Simulation summary

At the GW (G0W0@r2SCAN) level, neutral V(Y) (site 2 of 3) in Y6RuI10 [No. 2] (34-atom cell) (remark: doubtful) shows a calculated maximum bandgap in the neighbourhood of the Fermi energy of 0.879 eV. According to HSEsol, BaMnS2O8 [No. 148] has a calculated maximum bandgap in the neighbourhood of the Fermi energy of 6.166 eV, a calculated HOMO-LUMO gap of 6.166 eV and a max. atomic spin moment m_s of 4.505 μ_B. At the r2SCAN+SOC level, the (10-10) surface of HfTiInN [No. 164] (8.2 Å film) (remark: doubtful: it includes the strain energy of another functional's geometry) shows a surface formation energy of 2.3 J m⁻². According to HSE06 hybrid DFT, the (010) surface of NbPtGe [No. 62] (9.8 Å film) has a calculated E_gap of 0.0 eV. In experiments on bulk NbPtGe (Pnma), the band gap is 0 eV (metallic, no gap). According to SCAN+rVV10, a neutral B interstitial in SrCo2N2 [I4/mcm] (30-atom cell, from the pure elements) (remark: doubtful: it includes the strain energy of another functional's geometry) has a defect formation energy of 1.0 eV. According to r2SCAN meta-GGA, the (100) surface of Mo2RuTe4 [No. 2] (13.8 Å film) has a surface formation energy of 0.2 J m⁻². At the DFT-LDA level, the (010) surface of Pb2SeTe [No. 12] (11.1 Å film) (remark: doubtful: it includes the strain energy of another functional's geometry) shows a surface formation energy of 0.5 J m⁻². At the GGA-PBEsol level, Y(In) (6-fold site) in Ni2In3 [No. 164] (1 in 18) shows a mean density of states in a window of roughly ±0.4 eV centred on E_F of 0.352 states/eV per atom. According to r2SCAN meta-GGA, Zr(Hf) in Hf2InN [No. 194] (1 in 16) has an a-axis lattice constant of 3.234 Å, a lattice constant c of 14.82 Å, an average bond length at the dopant site (3 nearest neighbors) of 2.291 Å and a change in average atomic volume of 0.278 %. According to HSE06 hybrid DFT, the (11-20) surface of Hg2Zn3Se2Te3 [No. 160] (6.5 Å film) has a surface formation energy of 0.2 J m⁻². At the PET-OMat-S (machine-learned potential) level, the (11-20) surface of PtCu2 [P-3m1] (4.0 Å film) shows a surface formation energy of 1.8 J m⁻². At the PBEsol+D3(BJ) level, the (010) surface of SrCF [No. 12] (10.2 Å film) shows a calculated lowest direct bandgap of 3.283 eV. At the HSE06 hybrid DFT level, the (11-20) surface of Zn3S2Te [No. 156] (7.9 Å film) shows a calculated lowest direct bandgap of 2.789 eV. According to r2SCAN meta-GGA, Hf2Ga2Al [No. 43] has a mean density of states in a window of roughly ±0.2 eV centred on E_F of 0.470 states/eV per atom. According to r2SCAN meta-GGA, the (110) surface of MnAu2Zn [No. 225] (4.4 Å film) has a net spin moment of 1.2 Bohr magnetons per atom. At the r2SCAN meta-GGA level, neutral Co(La) in La2Co3PtAs4 [No. 115] (30-atom cell, from the pure elements) shows a defect formation energy of 5.3 eV.